Calculated properties

Zn2SeS in #115, neutral Li_i center, under +2% of biaxial strain in the (001) plane, 32-atom cell, from the pure elements by GGA-PBE (remark: doubtful: it includes the strain energy of another functional's geometry) => E_f 0.9 eV
HfTiO4, (100) film, about 8 Å thick, with Se for the outermost O by GGA-PBE => electron affinity 4.4 eV
Al3ScN4 in #156 by WC => calculated band gap 3.0 eV
Na3K2Cl5 in #139 by GGA-PBEsol => Voigt–Reuss–Hill shear modulus 11.94 GPa, Young's modulus E in the Hill approximation 30.18 GPa, elastic modulus C11 35.38 GPa, elastic modulus C12 19.37 GPa, elastic modulus C13 8.24 GPa
ZrHfO4 in #88 by GGA-PBEsol => mean atomic volume 11 A^3/atom
AlIn3Sb4 in #156, neutral Al_i center, 32-atom cell by GGA-PBEsol => calculated HOMO-LUMO gap 0.000 eV
MoIrO5 in #38, (010) surface, 5.9 Å film by revPBE => E_vac − EF 5.3 eV
BaSi6N8O in #8, vanadium atom occupying a Si lattice site (next to 3 N and 1 O), 1 in 12 by HSE06 hybrid DFT (remark: doubtful) => calculated max. energy gap near EF 2.833 eV
PbCsBrCl2 perovskite in #123 by PW91 => me* 0.23 m_e
Al2PSb in #160, (11-20) surface, 4.1 Å film by rSCAN => electron affinity 3.7 eV
Bi3Pd2Pt in #167 by PET-OMAD-S (machine-learned potential) => formation energy per atom -0.3 eV atom⁻¹
Y2BNBr2, sheet by vdW-DF-cx (remark: doubtful) => E_vac − EF 4.6 eV
BN in F-43m, (110) surface, 3.8 Å film by r2SCAN meta-GGA => calculated band gap 1.1 eV [experimental value: bulk BN (zincblende, F-43m): band gap = 6.4 eV (300 K)]
InTe in #225, (001) surface, 6.3 Å film by GGA-PBE => E_vac − EF 4.3 eV
SnScSbTe4, sheet by GGA-PBE => calculated max. energy gap near EF 0.529 eV, calculated HOMO-LUMO gap 0.529 eV
brucite-type H2NiO2 by rev-vdW-DF2 => highest spin magnetic moment among all atomic sites 1.587 μ_B [experimental value: ordered moment = 2 μB (beta, brucite type, powder, for Ni, neutron diffraction)]